| crystal | symmetry | case | theory | remark | result | measured |
|---|---|---|---|---|---|---|
| GeO$_{28}$Sn$_{3}$Ti$_{4}$Y$_{8}$ | No. 10 | - | r2SCANh | - | atomic volume 11.9 Å^3/atom | - |
| Ag$_{2}$CdGeSeTe$_{3}$ | No. 8 | - | r²SCAN | - | theoretical bandgap energy 0.16 eV | - |
| In17ReSe27 | P1 | - | r2SCAN+rVV10 | - | theoretical density 6.01 g/cm³; energy above the convex hull of competing phases 40 meV per atom; atomisation energy per atom 3.42 eV/atom; density of states at the Fermi level 0.00 per eV per atom | - |
| NiAs-type CuSn | - | - | r2SCAN, with the LDA for the positron | - | positron bulk lifetime τ$_{b}$ 162.2 ps | - |
| CaCu$_{3}$O$_{12}$V$_{4}$ | No. 148 | - | r2SCAN+U | - | atomic volume 9.7 Å^3/atom | CaCu3O12V4 (Im-3): volume 9.66 Å³/atom (diffraction) |
| PrPt3B | P4mm | (111) surface | RPBE | - | adsorption energy of atomic hydrogen at the GGA-RPBE level -0.45 eV; adsorption energy of atomic sulfur at the GGA-RPBE level -1.563 eV; DFT-RPBE ΔΔE_ads(H − S) 1.11 eV | - |
| Hg$_{2}$STe | No. 8 | (010)-oriented surface | r2SCAN+rVV10 | - | surface energy γ 0.27 J m⁻² | - |
| Sr4Ga6O12Se | I-43m | - | r²SCAN | - | magnetic moment 0.00 μB per atom | - |
| Heusler AlAu$_{2}$Sc | - | - | r2SCAN+rVV10 | - | atomic volume 17.4 Å^3/atom | - |
| Ag$_{4}$Ir$_{3}$MnO$_{32}$S$_{8}$ | No. 2 | - | r2SCANh | - | theoretical density 5.03 g/cm³; energy above the convex hull of competing phases 2 meV per atom | - |
| AlGa$_{3}$N$_{4}$ | No. 6 | - | LDA | - | atomic volume 10.8 Å^3/atom | - |
| CCo$_{3}$Nb$_{3}$ | No. 227 | - | PBEsol | - | theoretical density 8.85 g/cm³; energy above the convex hull of competing phases 31 meV per atom; density of states at the Fermi level 0.86 per eV per atom | - |
| IrOs$_{2}$ | No. 63 | (021)-oriented surface | r²SCAN | - | work function Φ 4.95 eV | - |
| Mg$_{7}$Sr$_{2}$ | No. 166 | (11$\bar{2}$6)-oriented surface | r²SCAN | - | surface energy γ 0.71 J m⁻² | - |
| Br$_{4}$Cs$_{2}$Sr | No. 139 | - | r²SCAN | - | theoretical density 3.49 g/cm³; energy above the convex hull of competing phases 23 meV per atom; atomisation energy per atom 3.41 eV/atom | - |
| MoRe$_{2}$Ti | No. 225 | - | r2SCAN+rVV10 | - | atomic volume 14.9 Å^3/atom | - |
| Cs16Ag7SrNd8Br48 | Fm-3m | - | HSEsol | - | atomic volume 37.0 Å^3/atom | - |
| LuGa₁₁Al₄P₁₆ | I4̄2m, no. 121 | - | r2SCANh | - | magnetic moment 0.00 μB per atom | - |
| Ag$_{2}$HgSSe$_{3}$Si | No. 1 | - | r²SCAN | - | atomic volume 24.6 Å^3/atom | - |
| hexagonal O$_{3}$TiZn | - | (0001)-oriented surface | the study of adsorption in HSE06+D4 (starting from r2SCAN's structures) | - | E$_{ads}$ of OH (HSE06+D4) 2.28 eV | - |
| wadeite-type O$_{9}$Rb$_{2}$Si$_{3}$Ti | - | - | HSE06 | - | theoretical smallest direct band-gap energy E$_{g}$,dir 5.10 eV | - |
| HfN$_{2}$Ta | No. 57 | V$_{N}$ (q = 0) | r²SCAN | - | net moment change per monovacancy (ΔM$_{vac}$) 0.00 Bohr magnetons | - |
| AsNdTe | No. 62 | - | r2SCAN+rVV10 | - | ΔE$_{f}$ -1.45 eV/atom | - |
| orthorhombic O$_{3}$SrZr | No. 62 | - | PBEsol | - | shear modulus of elasticity 87 GPa; Young's modulus E 220 GPa | Young's modulus 169.5 GPa (perovskite, ceramic, pressureless sintered, nanoindentation) |
| CoSi$_{31}$Ti$_{16}$ | No. 5 | - | r²SCAN | the magnetic order is undecided | magnetic moment 0.04 μB per atom | - |
| CuIrLu | No. 74 | - | r²SCAN | - | atomic volume 16.3 Å^3/atom | - |
| O$_{5}$SrTi$_{2}$ | No. 59 | (001)-oriented surface | r²SCAN | - | surface energy γ 0.83 J m⁻² | - |
| Pd$_{4}$Si$_{4}$Sr | No. 87 | - | r²SCAN | - | ΔE$_{f}$ -0.65 eV/atom | - |
| rhombohedral BiFeO3 | R3c | - | r2SCAN+U | - | maximum atomic magnetic moment μ$_{max}$ 3.90 Bohr magnetons; magnetization 0.00 T; energy gain of the FM state over the most stable alternative spin configuration -210 meV per magnetic atom | ordered moment 3.8 μB (for Fe, approximate); BiFeO3 (rhombohedral R3c): saturation magnetisation 0.0149 T (film, 298 K, weak ferromagnetism, maximum field 30 kOe, substrate contribution subtracted, magnetic hysteresis loop) |
| CaF$_{5}$Sb | No. 63 | (110)-oriented surface | r2SCAN+rVV10 | - | surface energy γ 0.42 J m⁻² | - |
| HgMg$_{3}$Te$_{4}$ | No. 215 | - | r²SCAN | - | ΔE$_{f}$ -0.84 eV/atom | - |
| Ga$_{2}$Te$_{3}$ | No. 44 | (110)-oriented surface | r²SCAN | - | surface energy γ 0.28 J m⁻² | - |